Simulation summary

NiNbSi₂ (space group P4/nmm) was studied in SOGGA, where its volume per atom equals 13.4 Å3/atom.
Within MACE-MPA-0 (machine-learned potential), CuAg₄ (space group R3̄m) is found to have a volume per atom of 16.9 Å3/atom.
Mg2Y4MnCrB2 (space group I4/mmm) was studied in MACE-MPA-0 (machine-learned potential), where its volume per atom equals 21.3 Å3/atom.
ULi₂F₈ (space group I4/mmm) was studied in HISS, where its volume per atom equals 12.4 Å3/atom.
Within PET-OMat-S (machine-learned potential), TaAlCo4 (space group F-43m) is found to have a volume per atom of 12.2 Å3/atom.
Sc₂SiSe (space group R3̄m) was studied in DFT-PBEsol, where its volume per atom equals 19.8 Å3/atom.
Within r2SCAN+D3(BJ), BiScTe₃ (space group R3m) is found to have a volume per atom of 32.1 Å3/atom.
When V3Ir (Pm-3n) is measured, the volume is 13.70 Å³/atom (diffraction). A15 V3Ir (space group Pm-3n) was studied in DFT-PBEsol, where its volume per atom equals 13.2 Å3/atom.